{"formula": "KLiTe", "sg": "P4/nmm", "xc": "r²SCAN+D3(BJ)", "remark": "doubtful", "mh* (harmonic average over directions) [m_e]": 0.694}
{"formula": "PbSnS2", "sg": "R-3m", "xc": "PBE", "mean atomic volume [A^3/atom]": 26.0}
{"formula": "SnSi2", "sg": "P3m1, trigonal", "xc": "PBE", "mean atomic volume [A^3/atom]": 25.3}
{"formula": "PbSnCs2I6", "sg": "P4/m, tetragonal", "xc": "PBEsol", "computed band-gap energy [eV]": 0.74, "experiment": "CsPb0.5Sn0.5I3 (alloy, Pnma): band gap = 1.34 eV (film, optical absorption)"}
{"formula": "ScZrTaV", "sg": "Pmm2", "xc": "PBEsol", "remark": "without LO-TO splitting", "maximum zone-center phonon frequency (no LO-TO splitting) [cm^-1]": 262}
{"formula": "Sn2PbBaO6", "sg": "Pmm2, orthorhombic", "xc": "SevenNet-l3i5 (machine-learned potential)", "bulk modulus K [GPa]": 125}
{"formula": "MoW", "sg": "Cmmm, orthorhombic", "case": "under biaxial strain of -2% in the (100) plane", "xc": "PET-OMat-S (machine-learned potential)", "mean atomic volume [A^3/atom]": 15.6}
{"formula": "B6N5As", "sg": "Cm, monoclinic", "xc": "rev-vdW-DF2", "formation energy per atom [eV per atom]": -0.82}